Simulation summary

Crystal	Space group	Case	Functional	Calculated band gap [eV]	experimental value
Sn<sub>4</sub>SSe<sub>3</sub>	Pm	-	GW (G₀W₀@PBE)	0.87	Sn4SSe3 (alloy, Pnma): band gap = 0.99 eV (77 K)
NaLiTaNbO<sub>6</sub>	R3	2/2 superlattice	PBEsol	3.09	-